How well do first-principles methods describe C20H14O2 (P-1)?

Volume: experiment: 9.61 Å³/atom (150 K, diffraction); 10.10 Å³/atom (293 K, diffraction) | calculated: r2SCAN+rVV10 9.23 Å³/atom